DFT results

According to r2SCAN+rVV10, TiO2 in the rutile structure ((001) film with in-plane lattice parameters fixed to those of RhO2, P42/mnm symmetry, ideal rutile axes ordered a ≤ b) (remark: not checked against measurements) has a unit-cell dimension a of 4.472 Å, a b-axis lattice constant of 4.472 Å, a cell parameter along the c axis of 3.003 Å and a volume per formula unit of 30.02 Å³.
According to r2SCAN meta-GGA, rock-salt GaN with 6.25% of the cations replaced by Zn and 2.08% of the N atoms removed for charge neutrality (0 GPa, Ga45Zn3N47 quasirandom supercell, single configuration) (remark: not checked against measurements) has an a-axis length of 4.232 Å.
At the r2SCAN+rVV10 level, B3-type AlN with Sb at 16.7% cation-site occupancy (0 GPa, Al40Sb8N48 quasirandom supercell, single configuration) (remark: not checked against measurements) shows an a-axis length of 4.492 Å.
According to r2SCAN+rVV10, layered hexagonal (held flat) GaN with Dy on 8.33% of the cation sites (stress-free, one quasi-random Ga44Dy4N48 cell) (remark: not checked against measurements) has an a-axis length of 3.364 Å and a unit-cell edge c of 4.713 Å.
According to r2SCAN meta-GGA, the Pd-In compound PdIn (No. 221) has a unit cell dimension a of 3.2676 Å. As measured, it has a = 3.25 Å (B2).
According to r2SCAN meta-GGA, L12-ordered CuAu3 has a unit cell dimension a of 4.0097 Å. In experiments on it, a = 3.985 Å (cP4).
At the DFT-LDA level, layered hexagonal ZnO doped with 16.7 cat% Mg, held flat (in-plane lattice fixed to that of wurtzite (0001) at +3% biaxial strain, one Zn40Mg8O48 special quasirandom structure) (remark: not checked against measurements) shows an a-axis length of 3.291 Å and a unit-cell edge c of 4.531 Å.
According to GGA-PBEsol, B3-type Al0.67Sc0.33N with In at 16.7% cation-site occupancy (0 GPa, Al24Sc16In8N48 quasirandom supercell, single configuration) (remark: not checked against measurements) has an a-axis length of 4.629 Å.
According to GGA-PBEsol, Mg/Sn co-substituted wurtzite GaN with cation-site fractions of 4.17% Mg and 4.17% Sn (0 GPa, Ga44Mg2Sn2N48 quasirandom supercell, single configuration) (remark: not checked against measurements) has an a-axis length of 3.202 Å and a unit-cell edge c of 5.210 Å.
At the r2SCAN meta-GGA level, polar orthorhombic (Pca21) Hf0.5Zr0.5O2 with Ca on 3.12% of the cation sites and compensating vacancies on 1.56% of the O sites (stress-free, one quasi-random Zr16Hf15CaO63 cell) (remark: not checked against measurements) shows an a-axis length of 5.269 Å, a b lattice parameter of 5.056 Å and a unit-cell edge c of 5.099 Å.
At the DFT-LDA level, B3-type AlN with Gd at 4.17% cation-site occupancy (0 GPa, Al46Gd2N48 quasirandom supercell, single configuration) (remark: not checked against measurements) shows an a-axis length of 4.380 Å.
According to r2SCAN meta-GGA, L12 YTl3 has a unit cell dimension a of 4.733 Å. When it is measured, a = 4.68 Å (diffraction).
According to r2SCAN meta-GGA, B3-type Ga0.75Sc0.25N with In at 16.7% cation-site occupancy (0 GPa, Ga28Sc12In8N48 quasirandom supercell, single configuration) (remark: not checked against measurements) has an a-axis length of 4.674 Å.
At the DFT-LDA level, Sr/Si co-substituted wurtzite AlN with cation-site fractions of 8.33% Sr and 8.33% Si (0 GPa, Al40Sr4Si4N48 quasirandom supercell, single configuration) (remark: not checked against measurements) shows an a-axis length of 3.136 Å and a unit-cell edge c of 5.041 Å.
At the GGA-PBEsol level, anatase TiO2 with 1 Ti replaced by Ge in a supercell of 16 formula units (stress-free P-4m2 crystal, ideal anatase frame, a no longer than b) (remark: not checked against measurements) shows a unit-cell dimension a of 3.762 Å, a b-axis lattice constant of 3.762 Å, a cell parameter along the c axis of 9.567 Å and a volume per formula unit of 33.84 Å³.
At the GGA-PBEsol level, wurtzite-type GaN with yttrium substituted on 33.3% of the cation sites ((0001) film, ε_xx = ε_yy = -1%, single SQS cell (Ga32Y16N48)) (remark: not checked against measurements) shows an a-axis length of 3.363 Å and a unit-cell edge c of 5.352 Å.